Computed values

r²SCAN predicts that W₄Ta₈AsS₂₃ [Cm, #8] has a modulus of rigidity (G) of 28 GPa and a Young's modulus of 70 GPa.
r²SCAN predicts that a CoFeGe₂(101) slab [P2₁, #4] has a specific surface energy of 1.1 J m-2.
r2SCAN+rVV10 predicts that a LiVO₄H₂(110) slab [P1, #1] (remark: may be polar) has a specific surface energy of 0.5 J m-2.
HSE06 predicts that SnMgF₆ [R3̄, #148] has a calculated VBM–CBM gap of 7.5 eV.
HSE06 predicts that ordered Rb₀.₅K₀.₅LiO [Pcca, #54] has a calculated VBM–CBM gap of 4.1 eV.
HSE06 predicts that BaMnB₂O₆ [R3̄, #148] has a calculated minimum direct energy gap of 3.64 eV and a calculated E_gap with SO coupling of 3.45 eV.
derived from HSE06, and from the study of a defect (r2SCAN, against HSE06's band edges) predicts that a Na-for-Ca substitution in Ca₈Ba₄H₂₁F₃ [P6̄2m, #189] has an impurity acceptor level depth, measured from the closest band edge of 1.75 eV.
r²SCAN predicts that BiAlRu₃Ti₃Na [I4̄m2, #119] has a density ρ of 7.23 g/cm^3, a decomposition energy ΔEd (compound minus competing phases) of 43 meV per atom, an atomization energy per atom of 5.11 eV/atom and a density of states at the Fermi energy of 0.42 per eV per atom.
r²SCAN gives ordered LiSn₀.₅Ge₀.₅S₂ [Cm, #8] a modulus of rigidity (G) of 17 GPa and a Young's modulus of 44 GPa.
r²SCAN predicts that Ta₈RbC₄O₂Se₆ [P3̄m1, #164] has an atomic volume of 21 Å^3/atom.
r²SCAN gives CrAlFeO₄ [P4₁22, #91] a heat of formation of -2.4 eV/atom.
r2SCAN+rVV10 predicts that BeCdS₂ [Pna2₁, #33] has a net magnetization of 0.0 Bohr magnetons per atom.
r²SCAN predicts that InLaBaSiO₆ [F4̄3m, #216] has a net magnetization of 0.0 Bohr magnetons per atom.
r²SCAN gives a ZnPt₆Ti(001) slab [P4/mmm, #123] a specific surface energy of 1.9 J m-2.
r²SCAN predicts that an Ir₃Ba₄Si₂₀(210) slab [Pm3̄n, #223] has a specific surface energy of 0.9 J m-2.
r²SCAN gives Pd₇SrClF₁₅ [R3, #146] a net magnetization of 0.1 Bohr magnetons per atom.
r²SCAN predicts that Al₃BaLiN₄ [I4₁/a, #88] has a heat of formation of -1.3 eV/atom.
r²SCAN predicts that Mo₂Ti₂N₅ [C2/m, #12] has a net magnetization of 0.0 Bohr magnetons per atom.
r²SCAN gives Hf₁₀La₆KSe₆S₂₀ [C2/m, #12] a heat of formation of -2.0 eV/atom.
r2SCANh predicts that ordered Mg₂.₅Zn₁₀.₅GaSe₁₄ [Cm, #8] has a calculated E_gap with SO coupling of 1.09 eV, a density ρ of 4.84 g/cm^3 and a decomposition energy ΔEd (compound minus competing phases) of 53 meV per atom.
r2SCAN+rVV10 predicts that CsCuZn12Al2 [P-62m] has a density ρ of 6.09 g/cm^3, a decomposition energy ΔEd (compound minus competing phases) of 49 meV per atom, an atomization energy per atom of 2.06 eV/atom and a density of states at the Fermi energy of 0.21 per eV per atom.
r²SCAN gives Cr₈Y₇O₂₄ [Cm, #8] a modulus of rigidity (G) of 99 GPa and a Young's modulus of 254 GPa.
the study of doping limits (r2SCAN+rVV10, against HSE06's band edges) gives 2H-SnS₂ [P3̄m1, #164] a p-type doping limit above the VBM of 0.57 eV and an n-type doping limit below the CBM of -0.64 eV.
G0W0@r2SCAN gives Li3Mg2Be2Al3S10 [P21] a calculated spin-orbit-corrected G0W0 minimum direct gap of 6.08 eV and a smallest vertical gap minus band gap by single-shot GW including spin-orbit effects of 0.00 eV.
When ZnSb2O4 (P42/mbc) is measured, the volume is 15.28 Å³/atom (diffraction). r2SCAN+rVV10 gives ZnSb2O4 [P42/mbc] an atomic volume of 15 Å^3/atom.
In the lab, SnSe2 (P-3m1) shows a formation enthalpy of -124.7 kJ/mol (298 K). r²SCAN predicts that SnSe2 [Pna21] has a heat of formation of -0.4 eV/atom.
As measured, V2O5 (Pmmn) has a formation enthalpy of -1550 kJ/mol (298 K, Kubaschewski thermochemical tables). r2SCAN+rVV10 predicts that B-V2O5 [C2/c] has a heat of formation of -2.5 eV/atom.
In experiments on Hf2S (P63/mmc), the density is 11 g/cm³ (x-ray). r2SCAN+rVV10 gives Hf2S [P63/mmc] a density ρ of 11.22 g/cm^3, a decomposition energy ΔEd (compound minus competing phases) of -39 meV per atom, an atomization energy per atom of 6.68 eV/atom and a density of states at the Fermi energy of 0.37 per eV per atom.
r2SCAN+rVV10 predicts that N₃H₁₂NaSn₄F₁₂ [P1, #1] has a self-trapped hole (STH) level above Ev of 3.16 eV and a self-trapped hole (STH) binding energy of 1.46 eV.
r²SCAN predicts that MgCu₂SiSe₂S₂ [C2, #5] has a modulus of rigidity (G) of 29 GPa and a Young's modulus of 77 GPa.
derived from a search for surface states (r2SCAN+rVV10) gives MgCuAgSiTe₃Se [P1, #1] (remark: may differ on a face or cut of like energy; a learned potential puts a cut that couldn't be used 0.06 J/m² lower) a fraction of the bulk semilocal band gap retained at the surface of 60 %.
r²SCAN predicts that AlAu₂Sc [Cmcm, #63] has a heat of formation of -0.7 eV/atom.